NbW4 (space group C2/m), (100) surface by r²SCAN → E<sub>surf</sub> 3.4 J/m2
cadmium metagermanate ilmenite (space group R-3) by r2SCAN with independent particles and HSE06's gap → Abbe number V<sub>d</sub> 31.1, variation of the optical absorption onset with polarisation 0.16 eV, high-frequency dielectric constant ε<sub>∞</sub> in the independent-particle approximation 3.86, photovoltaic efficiency limit for an absorber thickness of 500 nm 0.7 %, α(589 nm) 0.00 per μm
AgCd<sub>2</sub>InS<sub>4</sub> (silver cadmium indium sulfide) (space group Cm) by HSE06 → computed E<sub>gap</sub> 1.3 eV
ordered Ga<sub>0.25</sub>Al<sub>0.75</sub>Sb (space group P-43m) by HSE06 → computed minimum vertical gap between the valence and conduction bands 1.34 eV
magnesium germanium phosphide (MgGeP<sub>2</sub>) (space group I-42d) by a model fitted to full electron-phonon transport (PBEsol, on bands fitted to HSE06's, with spin-orbit coupling) → optimal orientation-averaged p-type S²σ from a model fitted to full e-ph matrix elements 10 μW/(cm K²)
PbKIO<sub>6</sub> (space group P312) by HSE06, of the electrons alone, at long wavelengths → optical anisotropy Δn 0.328, RI 1.739
Sc3CoC4 (space group Immm) by r²SCAN → mean atomic volume 11 Å3/atom; vs lab value: volume 11.11 Å³/atom (293 K, diffraction)
Sr<sub>3</sub>PrMn<sub>2</sub>O<sub>8</sub> (strontium praseodymium manganese oxide) (space group Amm2) by r²SCAN → ρ<sub>calc</sub> 5.82 g cm⁻³, formation energy ΔE<sub>cp</sub> relative to the most competing phases -14 meV/atom, density of states at the Fermi energy 0.06 per eV per atom